As measured, Cu3Ge (Pmmn) has a = 4.2 Å (on the paper's own axes). At the DFT (PBEsol) level, ε1-Cu3Ge shows a unit cell dimension a of 4.163 Å, a b-axis length of 5.221 Å, a lattice parameter c of 4.508 Å, a density of 8.922 g/cm³, an average nearest-neighbour interatomic distance of 2.560 Å and a shortest Ge–X distance (X in the first shell) of 2.561 Å.